Computed values

- CaGeO3 wollastonite in P-1: DFT-HSE06 calculated least direct gap 5.56 eV, density 3.66 g/cm³, energy above competing phases -14 meV/atom [measured: density = 3.75 g/cm³ (wollastonite type)]
- BeZnGe2As4 in I-4: DFT-HSE06 calculated least direct gap 1.59 eV
- Tm4Mo4O11 in Pbam: r2SCANh (remark: 4f levels left out) calculated least direct gap 0.77 eV
- BaMoTeO5F2 in P21/c: DFT-HSE06 calculated least direct gap 3.90 eV
- BaHf(BO3)2 in R-3: DFT-r2SCAN calculated least direct gap 5.41 eV
- Cu3MgO4 in P42/m: r2SCAN+U calculated least direct gap 1.45 eV
- RbCd(SCN)3 in P21/c: DFT-HSE06 calculated least direct gap 4.44 eV, calculated band gap with spin-orbit coupling 4.44 eV, density 2.41 g/cm³, energy above competing phases 247 meV/atom
- Y2(CN2)3 in R-3c: DFT-HSE06 calculated least direct gap 5.34 eV, density 2.77 g/cm³, energy above competing phases -177 meV/atom
- Mg3SeS2 in Immm: DFT-HSE06 calculated least direct gap 3.24 eV
- Cs2SiSe3 in C2/m: DFT-HSE06 calculated least direct gap 3.26 eV
- AlSiCN in P3m1: DFT-r2SCAN calculated least direct gap 4.34 eV
- Ag2CuAsS4 in I-4: DFT-HSE06 calculated least direct gap 1.35 eV
- BaCd2O3 in Immm: DFT-r2SCAN calculated least direct gap 1.37 eV
- Sr2PdO3 in Immm: DFT-HSE06 calculated least direct gap 2.31 eV
- ReAlSi in I4mm: DFT-r2SCAN calculated least direct gap 1.08 eV
- SrSc2S4 in Pnma: DFT-HSE06 calculated least direct gap 2.29 eV
- BiTiO4 in P-1: DFT-HSE06 calculated least direct gap 2.05 eV, calculated band gap with spin-orbit coupling 1.96 eV
- Mg2SnSe4 in Pnma: DFT-HSE06 calculated least direct gap 2.37 eV, calculated band gap with spin-orbit coupling 2.24 eV
- Ba3Y4O9 in R3: DFT-HSE06 calculated least direct gap 5.18 eV, density 5.59 g/cm³, energy above competing phases 7 meV/atom [measured: band gap = 5.59 eV (powder, diffuse reflectance)]
- CaLa4Si3O13 in P-3: DFT-HSE06 calculated least direct gap 6.39 eV
- Hf3SnO8 in P1: DFT-HSE06 calculated least direct gap 5.43 eV, density 9.30 g/cm³, energy above competing phases 36 meV/atom
- Mg4MnTe5 in I-4: DFT-HSE06 calculated least direct gap 3.28 eV, calculated band gap with spin-orbit coupling 3.06 eV
- Cd2SiO4 in Pnma: DFT-HSE06 calculated least direct gap 3.42 eV, density 4.79 g/cm³, energy above competing phases 7 meV/atom
- Ag2MgSnSe4 in P-42m: DFT-HSE06 calculated least direct gap 0.92 eV
- CuAl3P2Se2 in P-4m2: DFT-HSE06 calculated least direct gap 1.92 eV, calculated band gap with spin-orbit coupling 1.89 eV, density 3.57 g/cm³, energy above competing phases 8 meV/atom
- Ba2PbO3 in P21/c: DFT-HSE06 calculated least direct gap 3.54 eV, density 6.96 g/cm³, energy above competing phases 11 meV/atom
- Sr2Bi3Nb3O14 in P-1: DFT-r2SCAN calculated least direct gap 3.71 eV
- In2GaAs3 in I-4m2: DFT-HSE06 calculated least direct gap 0.59 eV
- ZnInAsSe in R3m: r2SCAN+rVV10 calculated least direct gap 0.60 eV
- Zn3BeTe4 in P-43m: r2SCAN0 calculated least direct gap 3.70 eV, calculated band gap with spin-orbit coupling 3.37 eV, density 5.53 g/cm³, energy above competing phases 15 meV/atom
- Sr-åkermanite (Sr2MgSi2O7): DFT-HSE06 calculated least direct gap 6.62 eV
- Ga5As3Se3 in Cm: DFT-r2SCAN calculated least direct gap 1.16 eV [measured: Ga2.5As1.5Se1.5 (alloy, sphalerite, F-43m): band gap = 1.6 eV (conductivity and Hall vs temperature)]